Computed values

## LiBSnO$_{4}$ in I$\bar{4}$
PET-OMat-S (machine-learned potential) results
remark: without LO-TO splitting
highest Γ-point phonon frequency: 887 cm^-1

## stishovite (SiO2) in P42/mnm
PBEsol results
remark: without LO-TO splitting
highest Γ-point phonon frequency: 926 cm^-1
observed: highest zone-centre phonon = 967 cm⁻¹ (rutile (stishovite), Raman scattering)

## TiNiGe half-Heusler
LDA results
remark: without LO-TO splitting
highest Γ-point phonon frequency: 298 cm^-1

## ZrPtGe in F$\bar{4}$3m, under uniaxial strain of -3% in the [110] direction, other dimensions fixed
PBEsol results
remark: without LO-TO splitting
highest Γ-point phonon frequency: 229 cm^-1

## wurtzite GeC in P63mc, +1% biaxial strain in the (0001) plane
PBEsol results
remark: without LO-TO splitting
highest Γ-point phonon frequency: 754 cm^-1

## TiSiC$_{2}$ in P$\bar{4}$m2
MACE-MPA-0 (machine-learned potential) results
remark: without LO-TO splitting
highest Γ-point phonon frequency: 635 cm^-1

## rock-salt YS
r2SCAN results
remark: without LO-TO splitting
highest Γ-point phonon frequency: 291 cm^-1

## RhCuTi$_{2}$ in P4/mmm
PBEsol results
remark: without LO-TO splitting
highest Γ-point phonon frequency: 281 cm^-1